Crystal, Symmetry, Case, Theory, Remark, Result, expt.
Pb₂HfZrO₆, "Fm3̄m, no. 225", -, PBE, doubtful, hole mass (harmonic mean over directions) 0.735 m_e, -
CdZnO₂, "R3m, no. 160", (112̄0)-plane biaxial strain: -1%, PBE+D4, -, lowest optical phonon at the zone centre (negative if imaginary) 50.82 cm⁻¹, -
Y₃NbO₇, "Cmmm, no. 65", P = 5 GPa, r²SCAN, doubtful, mean electron effective mass 0.91 m_e, -
Bi₂Te₂Se, -, nanosheet, MS2, doubtful, ionization energy 6.04 eV, -
Y₂InN₃, "P3̄m1, no. 164", +2% axial strain along [0001] at fixed cross-section, PBE, -, "energy relative to the unstrained cell 5.062 meV/atom; uniaxial stress, positive in tension 5.955 GPa", -
AlB₃N₂P₂, "Pmm2, no. 25", -, PBEsol+D3(BJ), -, volume 12.1 Å³/atom, -
AuPd₃Sn₄, "C2/m, no. 12", -, PBE, -, density of states within about 0.2 eV of the Fermi level 0.458 states/eV per atom, -
Y2BiO2, I4/mmm, "+1.5% biaxial strain in the (001) plane, other dimensions held", PBEsol, without LO-TO splitting, highest zone-center phonon frequency 513 cm-1, -
NiAs-type aluminum arsenide, "P6₃/mmc, no. 194", -, LDA, -, density of states within about 0.2 eV of the Fermi level 0.208 states/eV per atom; mean Fermi velocity 6.766 10⁵ m/s, -
In3GaTe2S2, P3m1, +0.75% biaxial strain in the (0001) plane, r²SCAN, -, hole mass (harmonic mean over directions) 0.307 m_e, -
Fe₃NiB₂, "Fmm2, no. 42", under +1.2% shear between [100] and [010], PBEsol, -, net magnetic moment 0.97 μB/atom, -
TaVO₅, "P2/m, no. 10", (001)-plane biaxial strain: +2%, PBE, doubtful, mean electron effective mass 1.39 m_e, -
rutile niobium dioxide, "P4₂/mnm, no. 136", -, MACE-MPA-0 (machine-learned potential), -, volume 12.2 Å³/atom, NbO2 (I41/a): volume = 11.69 Å³/atom (diffraction)
CsTlBr₃, "Pm3̄m, no. 221", +3% axial strain along [110] at fixed cross-section, PBE, -, "density of states within about 0.2 eV of the Fermi level 0.251 states/eV per atom; energy relative to the unstrained cell 2.602 meV/atom; uniaxial stress, positive in tension 0.708 GPa", -
KNa₂AgO₂, "I4mm, no. 107", -, PBEsol, -, shear modulus (Hill average) 7.33 GPa; Young's modulus (Hill average) 20.74 GPa; elastic constant C11 70.41 GPa; elastic constant C12 13.35 GPa; elastic constant C13 33.97 GPa, -
Rb2SnClI5, I4mm, at 2 GPa, HSE06, -, computed band gap 0.69 eV, -
molybdenum diphosphide, "C2/m, no. 12", uniaxially strained by +1% along [010], LDA, -, "density of states within about 0.2 eV of the Fermi level 0.236 states/eV per atom; energy relative to the unstrained cell 1.287 meV/atom; uniaxial stress, positive in tension 2.828 GPa", -
CrNiPt₂Cd₂, "R3m, no. 160", -, PBE, not the ground state, volume 19.6 Å³/atom, -
YSc₆GaN₈, "C2/m, no. 12", -, PET-OMat-S (machine-learned potential), -, formation energy -1.66 eV/atom, -
HfZrNi₂Sn₂, "R3m, no. 160", -, PBE, -, volume 19.3 Å³/atom, -
PdNiGe, "P4/nmm, no. 129", -, PBE, -, volume 13.9 Å³/atom, -
WMoN₂, "Imm2, no. 44", -, PBE, -, longest distance from W to its first shell of neighbours 2.215 Å, -
SnHfO4, Pnc2, on the lattice of SnGeO4, HSE06@PBE, -, computed smallest direct gap 5.587 eV, -
silver indium telluride, "R3m, no. 160", -2.4% biaxial (112̄0) strain at constant perpendicular cell length, AM05, -, "density of states within about 0.2 eV of the Fermi level 0.434 states/eV per atom; mean Fermi velocity 6.461 10⁵ m/s; energy relative to the unstrained cell 10.61 meV/atom; mean in-plane stress, positive in tension -2.821 GPa", -